DFT results

crystal, symmetry, system, method, remark, computed electronic band gap [eV], experiment
monoclinic zinc tungstate, -, biaxially strained by +2% in the (010) plane, HSE12, -, 4.9, -
Gd2S3-type yttrium oxide, -, -, mBJ, -, 4.1, Y2O3 (Ia-3): band gap 5.6 eV (approximate value)
AgCuNa2Te2, "P-6m2, #187", -, r2SCAN50, -, 3.7, -
C5H10N2O6, "P2_1, #4", external pressure of 8 GPa, HSE06+D3(BJ), -, 6.4, -
Pd6SbTe2, "I4mm, #107", external pressure of 10 GPa, r²SCAN, -, 0.0, -
As4Si3, "P-43m, #215", -, PBE0, -, 1.6, -
ordered Hg0.6Zn0.4Se, "Cm, #8", "uniaxial [100] strain of +3%, laterally clamped", HSE06, -, 0.5, -
C3H5NSe2, "P-1, #2", -, HSE06+D3(BJ), -, 3.6, -
Au5CaSi2, "Immm, #71", -, HSE12s+SOC, -, 0.0, -
C6H4F4Br2Bi2, "P-1, #2", -, RS-DDH, -, 2.3, -
CsTlTaCl6, P3m1, "+3% biaxial strain in the (0001) plane, other dimensions held", r2SCAN-L, -, 0.0, -
S2TaTe2W, "P3m1, #156", biaxially strained by -1.2% in the (0001) plane, HSE06+D3(BJ), -, 0.0, -
As2Ca4ClI, "R-3m, #166", "R-3m site ordering, fraction of unlike pairs = 20%", HSE06, -, 2.1, -
Ca2Mg5Si3, P4mm, on the lattice of Sr2Mg5Si3, WC, -, 0.0, -
AuPtSr2Zn12, "I4/mmm, #139", -, HSE03, -, 0.0, -
F6NbZr, "Fm-3m, #225", constrained to the TiNbF6 lattice, MS0, "doubtful: a missing or small moment may come from starting with too little spin, or none", 0.0, -
Sr2Os4GeP3, Amm2, -, rSCAN, -, 0.0, -
Ta2FeCu, P4/mmm, -, AM05, -, 0.0, -
ordered Cr4In0.5Ga0.5, "P4/m, #83", applied [110]–[001] shear of +4.5%, r²SCAN, -, 0.0, -
Ag8CuSn3, "P3m1, #156", external pressure of 1 GPa, optB86b-vdW, -, 0.0, -
C6H10Cl4N4Pt, "P-1, #2", external pressure of 1.5 GPa, SCAN+rVV10, -, 2.7, -
gamma-germanium selenide, "P6_3mc, #186", -, rev-vdW-DF2, -, 0.0, "GeSe (P63mc): optical gap 0.5 eV (nanostructure, doped, 295 K, synchrotron FTIR absorbance)"
As2Sc3Se, "P6_3/mmc, #194", -, HSE06, -, 0.0, -
cesium tetrathioarsenate, "I-43m, #217", -, v2-sregTM, -, 2.4, -
AuScO2, R-3m, -, mTASK, -, 2.8, -
SrB2O3F2, P31m, -, M05, -, 10.9, -
C18H10Cl2O2S2, "P-1, #2", external pressure of 3 GPa, HSE06+D3, -, 1.9, "C18H10Cl2O2S2 (P-1) at ambient pressure: optical gap 2.08 eV (295 K, optical spectroscopy)"
ZrMo2SnSe8, P2/m, at 1 GPa, GFN1-xTB (tight binding), doubtful: it relaxed to a cell whose proportions differ from the given one's by over 8%, 0.0, -
CoGa5Lu, "P4/mmm, #123", uniaxially strained by -1.6% along [110], PBEsol+DMFT, -, 0.0, "unstrained CoGa5Lu (P4/mmm): band gap 0 eV (a metal, no gap)"
CoIn8Zr2, "P4/mmm, #123", -, PBEsol+DMFT, -, 0.0, -
chalcopyrite copper aluminum diselenide, "I-42d, #122", uniaxially strained by +1% along [001], r²SCAN, -, 1.5, "unstrained CuAlSe2 (chalcopyrite, I-42d): band gap 2.67 eV (298 K)"
CuAg3Hg2Si2S8, P1, -, HSE06, -, 1.7, -